## delafossite YCuO2 (No. 166), under +4.5% shear between [0001] and [1-100]
GGA-PBEsol results
remark: doubtful
harmonic average of the effective mass of holes over crystal directions: 1.616 mₑ

## GeSi2 (Imm2), +1.6% biaxial strain in the (001) plane, other dimensions held
GW (G₀W₀@PBE) results
theoretical band gap: 0.9 eV

## yttrium orthoaluminate (No. 167), biaxial ε_∥ = +1%, (0001) plane
DFT-LDA results
average volume per atom: 10 Å3/atom
experiment: unstrained YAlO3 (P63/mmc): volume 12.34 Å³/atom (diffraction)

## half-Heusler lithium zinc arsenide
GGA-PBEsol results
Poisson's ratio ν_H in the Hill approximation: 0.207
polycrystalline longitudinal sound velocity: 4.978 km/s
aggregate shear-wave velocity V_S: 3.026 km/s
θ_D from the mean sound velocity: 387.4 K

## bismuth manganite (No. 146)
GGA-PBE results
remark: not the ground state
average volume per atom: 13 Å3/atom

## TiSeTe, atomically thin sheet
r²SCAN results
formation energy from the elements: -1.1 eV/atom

## Mo5S4Se6 (P-3m1)
HSE results
theoretical band gap: 0.0 eV

## cesium thallium trichloride (No. 225), under uniaxial strain of +1% in the [111] direction
PET-OMAD-S (machine-learned potential) results
E_strain: 0.060 meV atom⁻¹
tension-positive uniaxial stress: 0.044 GPa

## Ga2In2SSe3 (No. 156), -3% [11-20] uniaxial strain, lateral dimensions fixed
PBE+D3(BJ) results
theoretical band gap: 0.7 eV

## HfZr3N4 (C2/m), -2.4% uniaxial strain along [100]
PET-OMat-S (machine-learned potential) results
E_strain: 6.822 meV atom⁻¹
tension-positive uniaxial stress: -7.777 GPa

## Ti2ZrHfO8 (No. 21)
mBJ results
remark: doubtful
average electron effective mass: 1.10 mₑ

## silicon carbide (No. 187)
GGA-PBE results
elastic constant C33: 514.9 GPa
elastic constant C44: 105.8 GPa
Poisson's ratio ν_H in the Hill approximation: 0.177
polycrystalline longitudinal sound velocity: 11.57 km/s
aggregate shear-wave velocity V_S: 7.250 km/s
θ_D from the mean sound velocity: 1066 K
experiment: SiC (3C, F-43m): Debye temperature 1200 K (300 K); SiC (P63mc): transverse speed of sound 7.62 km/s (ceramic, pressureless sintered Regular Hexoloy, residual porosity, density 3.152 g/cm3, ultrasonic); SiC (phase not stated): Poisson's ratio 0.19 (298 K), longitudinal speed of sound 12000 m/s (ceramic, sintered)

## Ba4PdO6 (R-3c), +2.4% biaxial strain in the (10-10) plane
LAK results
average volume per atom: 19 Å3/atom

## PtZrS2Se2, atomically thin sheet, under an in-plane biaxial strain of +1.5%
GGA-PBEsol results
harmonic average of the effective mass of holes over crystal directions: 0.666 mₑ
E_strain: 3.957 meV atom⁻¹
mean normal membrane stress (tension positive): 1.253 N/m

## BiGaPt6 (No. 123)
r²SCAN results
formation energy from the elements: -0.2 eV/atom

## HfSiC2 (No. 160)
PET-OMat-S (machine-learned potential) results
Hill shear modulus: 54.40 GPa
Hill Young's modulus E_H: 146.5 GPa
elastic constant C11: 272.4 GPa
elastic constant C12: 87.69 GPa
elastic constant C13: 94.88 GPa
elastic constant C33: 343.0 GPa

## SnGeS2 (P4/mmm)
GGA-PBEsol results
formation energy from the elements: -0.3 eV/atom

## PbSi3C2Ge2 (Cmm2)
GGA-PBEsol results
remark: doubtful: it includes the strain energy of another functional's geometry
formation energy from the elements: 0.4 eV/atom

## GaInTe3 (No. 194)
SevenNet-0 (machine-learned potential) results
formation energy from the elements: -0.2 eV/atom

## B2NSb (No. 12)
DFT-LDA results
remark: doubtful: it includes the strain energy of another functional's geometry
formation energy from the elements: 0.0 eV/atom

## AlGaAs2 (No. 8), +1.6% biaxial strain in (100), no Poisson relaxation
GGA-PBEsol results
remark: doubtful
average electron effective mass: 0.09 mₑ

## magnesium orthosilicate (No. 164), initial space group P-3m1
r²SCAN results
formation energy from the elements: -3.1 eV/atom
experiment: Mg2SiO4 (forsterite, Pnma): formation enthalpy -2173 kJ/mol (298.15 K)

## Nb2LiKO6 (No. 5), biaxial ε_∥ = +0.8%, (001) plane
rSCAN results
remark: doubtful
average electron effective mass: 4.37 mₑ

## CoGe (Pm-3m)
SevenNet-l3i5 (machine-learned potential) results
average volume per atom: 12 Å3/atom

## rutile (titanium dioxide), under +1.5% shear between [100] and [001]
Buckingham (force field) results
E_strain: 0.873 meV atom⁻¹
stress in shear: 1.841 GPa

## orthorhombic nickel monosilicide (No. 62)
r²SCAN results
N(E) within ~0.2 eV of E_F: 0.270 states/eV per atom

## PbCdCu2O4 (No. 99)
rev-vdW-DF2 results
D_calc: 7.238 g/cm^3
mean NN distance: 2.053 angstrom
unit-cell edge length a: 3.902 angstrom
lattice constant c: 7.693 angstrom
average distance from the Cu site to its 4 nearest neighbors: 1.983 angstrom

## Hf2BaO5 (No. 12), under uniaxial strain of +0.75% in the [010] direction
GGA-PBE results
theoretical band gap: 3.4 eV

## germanium (No. 206)
GGA-PBE results
N(E) within ~0.2 eV of E_F: 0.177 states/eV per atom

## Ni4Pt3Fe5 (No. 6), biaxial ε_∥ = -2.4%, (001) plane
MACE-MPA-0 (machine-learned potential) results
average volume per atom: 12 Å3/atom

## half-Heusler FeTaSb, under uniaxial strain of -3% in the [110] direction
LDA+SOC results
harmonic average of the effective mass of holes over crystal directions: 1.006 mₑ

## Sn2ZrHfS8 (No. 6), +2% biaxial strain in (001), no Poisson relaxation
PET-OMAD-S+D3(BJ) (machine-learned potential) results
E_strain: 6.598 meV atom⁻¹
mean in-plane stress σ_∥ (positive = tensile): 2.414 GPa